Task: estimate the revTPSS result for wurtzite zinc oxide (P63mc).
Answer: computed band gap Eg 0.68 eV
Experiment gives it a band gap of 3.37 eV (powder, 10 K, photoluminescence).

Task: estimate the DFT-LDA result for AlBP2 (P-4m2) (-1.5% biaxial strain in the (110) plane).
Answer: computed band gap Eg 0.42 eV

Task: estimate the vdW-DF-C09 result for PtCuAl2 (P-6m2).
Answer: computed band gap Eg 0.00 eV

Q: What does HSE03 give for half-Heusler LiMgAs (at 20 GPa)?
A: The computed band gap Eg is 1.51 eV.

Q: What does HSE06@PBE give for SiSn (P-6m2) (remark: doubtful: the step to a band edge, which was taken from another method's bands, may not hold here)?
A: The computed band gap Eg is 0.56 eV.

Q: What does HSE06@PBE give for PbZnS2 (P-4m2)?
A: The computed band gap Eg is 1.19 eV.

Task: estimate the GGA-PBE result for antifluorite beryllium carbide (-1.5% biaxial strain in the (001) plane).
Answer: computed band gap Eg 1.06 eV

Task: estimate the GW (G0W0@LDA) result for frankdicksonite (barium fluoride).
Answer: computed band gap Eg 10.06 eV
As measured, it has a band gap of 10.5 eV.

Task: estimate the GGA-PBEsol result for WNbMo2 (P2/m).
Answer: computed band gap Eg 0.00 eV

Task: estimate the GGA-PBEsol result for stishovite (silica) (P42/mnm) (-3.6% uniaxial strain along [110], other dimensions held).
Answer: computed band gap Eg 5.73 eV
Experiment gives unstrained SiO2 (P42/mnm) an optical gap of 8.75 eV (single crystal, 290 K, optical absorption threshold).

Q: What does HSE06@PBE give for GaBPSb (P3m1) (-4.5% uniaxial strain along [0001])?
A: The computed band gap Eg is 1.02 eV.

Q: What does HSE06 hybrid DFT give for rock-salt zinc telluride (Fm-3m)?
A: The computed band gap Eg is 0.00 eV.
As measured, ZnTe (zincblende, F-43m) has a band gap of 2.3 eV.